Q: What does HSE06 hybrid DFT give for hexagonal BaMgOPo in No. 186 (+3% equibiaxial strain in (0001), other strain components zero)?
A: The calculated minimum direct band gap is 2.476 eV, the E$_{strain}$ is 14.94 meV/atom and the average in-plane normal stress (+ tensile, − compressive) is 2.626 GPa.

Q: What does HSE06 hybrid DFT give for Pb2Zn3S3Te2 in R3m (remark: doubtful)?
A: The calculated minimum direct band gap is 0.811 eV.

Q: What does DD-r2SCANH give for In3AlO6 in P-6m2 (+1.6% uniaxial strain along [11-20])?
A: The calculated minimum direct band gap is 4.034 eV.

Q: What does DFT (PBEsol) give for beta-NaS in No. 194 (ε$_{biax}$ = +1% in the (0001) plane)?
A: The calculated minimum direct band gap is 1.272 eV.

Task: estimate the HSE06 hybrid DFT result for orthorhombic CsYZnSe$_{3}$ in No. 63 (same cell size and shape as CsYCdSe$_{3}$).
Answer: calculated minimum direct band gap 3.156 eV
In the lab, unstrained CsYZnSe3 (orthorhombic, Cmcm) shows an optical gap of 2.41 eV ((010) face).

Q: What does optB88-vdW give for monoclinic ZrSe$_{2}$I$_{2}$ in No. 12 (ε$_{biax}$ = +1% in the (001) plane)?
A: The calculated minimum direct band gap is 1.138 eV.

Task: estimate the GW (G0W0 from r2SCAN) result for monoclinic ordered AgGaSe0.5S0.5Te in C2 (under biaxial strain of +0.5% in the (001) plane).
Answer: calculated minimum direct band gap 1.439 eV

Q: What does HSE06 hybrid DFT give for monoclinic SrGa$_{4}$O$_{7}$ in No. 15 (+1.5% [010] uniaxial strain)?
A: The calculated minimum direct band gap is 4.320 eV.

Task: estimate the DFT-LDA result for GaTlF6 in R-3.
Answer: calculated minimum direct band gap 2.827 eV

Q: What does HSE06 hybrid DFT give for tetragonal Mg$_{2}$Cd$_{3}$Se$_{5}$ in No. 119?
A: The calculated minimum direct band gap is 2.250 eV.

Q: What does DFT (PBEsol) give for tetragonal RbMg$_{4}$P$_{2}$As in No. 123 (+3.6% [100] uniaxial strain)?
A: The calculated minimum direct band gap is 1.221 eV.

Q: What does HISS give for tetragonal Cu$_{2}$InGaS$_{4}$ in No. 82 (+5.4% [001]/[110] shear strain)?
A: The calculated minimum direct band gap is 2.288 eV, the E$_{strain}$ is 8.666 meV/atom and the shear stress is 2.574 GPa.

Q: What does DFT (PBEsol) give for CaY2SnO6 in R3 (+4.5% biaxial strain in the (10-10) plane)?
A: The calculated minimum direct band gap is 3.298 eV.

Task: estimate the RS-DDH result for rhombohedral Al$_{4}$C$_{3}$ in No. 166 (+2% [11-20] uniaxial strain).
Answer: calculated minimum direct band gap 2.826 eV

Q: What does HSE06 hybrid DFT give for tetragonal Mg$_{4}$ZnO$_{5}$ in No. 139 (+2.4% equibiaxial strain in (001), other strain components zero)?
A: The calculated minimum direct band gap is 5.086 eV.

Q: What does HSE06 hybrid DFT give for orthorhombic Cd$_{4}$HgS$_{4}$Te in No. 44 (ε$_{biax}$ = -1% in the (001) plane)?
A: The calculated minimum direct band gap is 1.048 eV, the E$_{strain}$ is 0.856 meV/atom and the average in-plane normal stress (+ tensile, − compressive) is -0.503 GPa.

Q: What does SOGGA give for wurtzite CdSe in P63mc (-2.25% uniaxial strain along [11-20], other dimensions held)?
A: The calculated minimum direct band gap is 0.557 eV.
Experimentally, unstrained CdSe (hexagonal, P63mc) has a band gap of 1.74 eV.

Q: What does DD-PBE0 give for rhombohedral Ra$_{4}$SbP$_{3}$H$_{4}$ in No. 160?
A: The calculated minimum direct band gap is 1.644 eV.

Q: What does HSE06 hybrid DFT give for monoclinic YAuS$_{2}$ in No. 12 (same cell size and shape as YAuSe$_{2}$)?
A: The calculated minimum direct band gap is 3.661 eV.

Task: estimate the DD-RSH-CAM+SOC result for tetragonal LuLi$_{2}$GaS$_{4}$ in No. 82.
Answer: calculated minimum direct band gap 5.314 eV

Q: What does r2SCANh give for tetragonal Ba$_{3}$ZnN$_{2}$O in No. 123?
A: The calculated minimum direct band gap is 1.249 eV.

Q: What does DD-RSH-CAM give for cubic SnF$_{3}$ in No. 225?
A: The calculated minimum direct band gap is 6.954 eV.

Task: estimate the WC result for wurtzite ZnO.
Answer: calculated minimum direct band gap 0.748 eV
When it is measured, the band gap is 3.4 eV (wurtzite, 300 K).

Task: estimate the DFT-LDA result for tetragonal BAl$_{4}$As$_{4}$Sb in No. 119 (+3% [100]/[001] shear strain).
Answer: calculated minimum direct band gap 0.439 eV

Task: estimate the HSE06 hybrid DFT result for trigonal Sr$_{2}$MgH$_{6}$ in No. 164.
Answer: calculated minimum direct band gap 4.160 eV

Q: What does DFT (PBEsol) give for tetragonal GaAl$_{5}$P$_{6}$ in No. 115 (at p = 3 GPa)?
A: The calculated minimum direct band gap is 1.370 eV.

Q: What does HSE06 hybrid DFT give for monoclinic ScPO$_{4}$ in No. 13?
A: The calculated minimum direct band gap is 5.744 eV.

Task: estimate the DD-RSH-CAM result for FrCdCl3 in Pm-3m (+1.5% shear strain between [110] and [001]).
Answer: calculated minimum direct band gap 5.125 eV

Task: estimate the HSE06 hybrid DFT result for MgGeO$_{3}$ ilmenite (-0.5% [0001] uniaxial strain).
Answer: calculated minimum direct band gap 6.040 eV
Experiment gives unstrained MgGeO3 (Pbca) an optical gap of 5.68 eV (polycrystal, 295 K, diffuse reflectance).

Task: estimate the evGW@r2SCAN result for rhombohedral Li$_{2}$NaInCl$_{6}$ in No. 146.
Answer: calculated minimum direct band gap 7.384 eV

Q: What does r2SCAN meta-GGA give for Pb4SeTe3 in P4/mmm (-3% biaxial strain in the (110) plane)?
A: The calculated minimum direct band gap is 0.463 eV.

Task: estimate the HSE06 hybrid DFT result for monoclinic GeSiCSn in No. 9 (at p = 5 GPa).
Answer: calculated minimum direct band gap 0.430 eV